First-principles data

LDA run on tetragonal HfO2, +1% equibiaxial strain in (001) finished: computed lowest direct bandgap = 4.330 eV; vs measured: unstrained HfO2 (monoclinic, P21/c): smallest direct gap 5.61 eV (powder, 300 K, diffuse reflectance)
HSE06 run on YPbAsI2 in P-6m2 finished: computed lowest direct bandgap = 1.318 eV
GW (G0W0@PBEsol) run on Y2ScAlO6 in P-6m2 finished: computed lowest direct bandgap = 5.541 eV
PBEsol run on Mg2SnSiO6 in R3, +3.6% axial strain along [0001] at fixed cross-section finished: computed lowest direct bandgap = 3.194 eV
r2SCANh run on InSc2BN4 in Cm, -0.75% equibiaxial strain in (010) finished: computed lowest direct bandgap = 1.902 eV
HSE06@PBE run on GeSiN2O in Cm, +1.2% [001] uniaxial strain finished: computed lowest direct bandgap = 5.074 eV
mBJ run on 15R-SiC, -1.5% equibiaxial strain in (0001) finished: computed lowest direct bandgap = 4.223 eV; vs measured: unstrained SiC (3C, F-43m): smallest direct gap 6.0 eV (298 K)
PW91 run on Mg2CdZnO4 in P4/mmm, -1% equibiaxial strain in (100) finished: computed lowest direct bandgap = 2.076 eV
PBE0 run on SnGeTiSiO8 in I-4m2, P = 10 GPa finished: computed lowest direct bandgap = 4.306 eV
PBE run on InSc3O6 in Cm finished: computed lowest direct bandgap = 3.728 eV
PBEsol run on RbLi2Sb in Fm-3m finished: computed lowest direct bandgap = 1.361 eV
HSE06@PBE run on CdSnO3 in C2/m, +0.8% equibiaxial strain in (100) finished: computed lowest direct bandgap = 2.278 eV; vs measured: unstrained CdSnO3 (Pnma): optical gap 3.0 eV (at an unstated temperature)
r2SCAN run on CaAl2ZrO6 in R32 finished: computed lowest direct bandgap = 4.169 eV
r2SCAN run on Hf2ZrSiO8 in Cmmm, in the Hf2ZrTiO8 lattice finished: computed lowest direct bandgap = 3.014 eV
HSE06 run on ScCuSTe in Pmm2, -3% [001] uniaxial strain (remark: doubtful: the gap is so narrow that the bands may be crossed or inverted) finished: computed lowest direct bandgap = 0.474 eV
mBJ run on GaAl3N4 in P3m1, +1.5% biaxial strain in the (0001) plane finished: computed lowest direct bandgap = 4.330 eV; vs measured: Al0.75Ga0.25N (alloy, wurtzite, P63mc): band gap 5.25 eV (film, 300 K, deep-UV photoluminescence)
HSE06@PBE run on SrPbAsI in Pmm2 finished: computed lowest direct bandgap = 1.637 eV
PBE0 run on Ga3PAs2 in I-4m2 finished: computed lowest direct bandgap = 2.031 eV
PBEsol0 run on PbSb2Te4 in R-3m finished: computed lowest direct bandgap = 1.032 eV
HSE03 run on LuAlO3 in R-3, on the lattice of ScAlO3 finished: computed lowest direct bandgap = 6.588 eV
PBE run on ordered AlAs0.5P0.5 in P-4m2, -1% [110] uniaxial strain finished: computed lowest direct bandgap = 1.464 eV
mBJ run on In2GaAlN4 in Pc, +1.6% equibiaxial strain in (001) finished: computed lowest direct bandgap = 1.767 eV
PBEsol run on CaAl2HfO6 in R32 finished: computed lowest direct bandgap = 3.989 eV
PBE run on Zn2TeSe in P-4m2, +0.5% biaxial strain in the (100) plane finished: computed lowest direct bandgap = 0.809 eV; vs measured: unstrained ZnSe0.5Te0.5 (alloy, F-43m): band gap 2.12 eV